First-principles data

Cs$_2$MgSnS$_4$ in I$\bar{4}$2m, no. 121 by r2SCAN → atomic volume 30.2 Å3/atom
Mg4CoPd2Ag in R-3m by PET-OMat-S (machine-learned potential) (remark: not the ground state) → Voigt–Reuss–Hill shear modulus 20.03 GPa, VRH Young's modulus 55.40 GPa, C11 135.0 GPa, C12 59.38 GPa, C13 42.98 GPa, C33 147.7 GPa
Cd$_5$S$_3$Te$_2$ in Imm2, no. 44, ε$_{biax}$ = -0.75% in the (010) plane by Stillinger-Weber (force field) → atomic volume 27.9 Å3/atom
CuAl$_3$P$_2$S$_2$ in P$\bar{4}$m2, no. 115, with the lattice vectors of CuAl$_3$P$_2$Se$_2$ by PBEsol → C33 94.39 GPa, C44 48.33 GPa, Poisson's ratio ν$_H$ in the Hill approximation 0.234, longitudinal sound velocity v$_l$ (polycrystalline) 6.461 km s⁻¹, aggregate shear-wave velocity V$_S$ 3.807 km s⁻¹, Θ$_D$ (elastic) 456.0 K
orthorhombic nickel monogermanide in Pnma, no. 62 by SOGGA11 → average DOS within approximately ±0.2 eV of the Fermi level 0.326 states/eV per atom
BaAl$_2$SnO$_6$ in P4/mmm, no. 123 by SCAN → average DOS within approximately ±0.2 eV of the Fermi level 0.140 states/eV per atom
PtRh$_4$ in I4/m, no. 87 by optB88-vdW (remark: doubtful: it includes the strain energy of another functional's geometry) → E$_f$ -0.01 eV per atom
SrScPt2Ga2 in P-3m1 by r²SCAN+rVV10 → atomic volume 20.4 Å3/atom
VRhCoIr in Pmmm, no. 47 by MACE-MPA-0 (machine-learned potential) → Voigt–Reuss–Hill shear modulus 158.7 GPa, VRH Young's modulus 398.6 GPa, Poisson's ratio ν$_H$ in the Hill approximation 0.256, longitudinal sound velocity v$_l$ (polycrystalline) 6.136 km s⁻¹, aggregate shear-wave velocity V$_S$ 3.513 km s⁻¹, Θ$_D$ (elastic) 493.2 K
CsTaAs$_2$O$_8$ in C2/m, no. 12 by TASK → computed smallest valence-to-conduction band gap at the same k-point 4.489 eV
SrNi$_2$P$_2$ in I4/mmm, no. 139, ε$_{biax}$ = -1.2% in the (110) plane by HSE06 → computed bandgap energy 0.00 eV; vs lab value: unstrained SrNi2P2 (Immm): band gap 0 eV (a metal, no gap)
MgAg$_2$GeSe$_4$ in Ama2, no. 40 by BEEF-vdW → average DOS within approximately ±0.4 eV of the Fermi level 0.406 states/eV per atom
Ti4GaSn in P-6m2, -0.5% biaxial strain in the (0001) plane by PBEsol → atomic volume 16.6 Å3/atom
Cd$_4$ZnSTe$_4$ in R3m, no. 160 by PBEsol → atomic volume 30.9 Å3/atom
Cd4SiGe3N8 in P-4 by r2SCAN → computed bandgap energy 1.46 eV
YSc$_2$ZnN in P4/mmm, no. 123 by HISS → incompressibility 108 GPa
Ti$_4$Co in Ibam, no. 72 by r2SCAN → average DOS within approximately ±0.2 eV of the Fermi level 1.101 states/eV per atom
Ni2Ga2S5 in P63/mmc by HSE06 → computed bandgap energy 0.00 eV
CrV$_2$NbN$_4$ in C2/m, no. 12 by BLYP → magnetic moment per atom 0.34 μ_B/atom
CoPt$_6$Cu$_5$ in Immm, no. 71 by PET-OMat-S (machine-learned potential) → E$_f$ -0.12 eV per atom
CoNiIn2 in P3m1 by PBEsol → atomic volume 16.7 Å3/atom
LaTa$_2$Si$_2$ in I4/mmm, no. 139 by rMS-RPBEl → computed bandgap energy 0.00 eV
PbO in Fm-3m by N12 → incompressibility 97 GPa; vs lab value: PbO (massicot, Pbcm): bulk modulus 22.7 GPa (single crystal, isothermal, single-crystal XRD compression)
CaMnF6 in P312 by OFR2 → computed bandgap energy 2.82 eV
LaAu5 in F-43m by r2SCAN → average DOS within approximately ±0.2 eV of the Fermi level 0.528 states/eV per atom, Voigt–Reuss–Hill shear modulus 17.35 GPa, VRH Young's modulus 49.68 GPa, C11 147.4 GPa, C12 107.4 GPa, C44 15.76 GPa
dihafnium sulfide in P6$_3$/mmc, no. 194, sheared by +1.5% between the [0001] and [11$\bar{2}$0] axes by BLYP → average DOS within approximately ±0.2 eV of the Fermi level 0.464 states/eV per atom
TlH2N in P21/m, +0.5% biaxial strain in the (001) plane by r²SCAN+rVV10 → unit-cell parameter a 5.579 Å, b lattice parameter 3.509 Å, c-axis lattice parameter 5.608 Å, mass per unit volume 6.869 g/cc, average distance from each atom to its closest neighbor 1.379 Å, shortest N–X distance (X in the first shell) 1.025 Å
manganese ditelluride in Cmce, no. 64, ε$_{biax}$ = +1.6% in the (001) plane by rev-vdW-DF2 → longest Mn–X distance (X = first-shell neighbor) 2.679 Å, strain perpendicular to the (001) plane -1.886 %
Li$_4$PtO$_4$ in I4/m, no. 87 by r2SCAN → E$_f$ -1.55 eV per atom
magnesium monoxide by LDA → computed bandgap energy 4.20 eV; vs lab value: band gap 7.7 eV (rock salt)
C$_4$H$_5$BrN$_2$O in P$\bar{1}$, no. 2 by r²SCANh → computed smallest valence-to-conduction band gap at the same k-point 5.011 eV
V2Mn3CoSn2 in R3m by r2SCAN → E$_f$ 0.11 eV per atom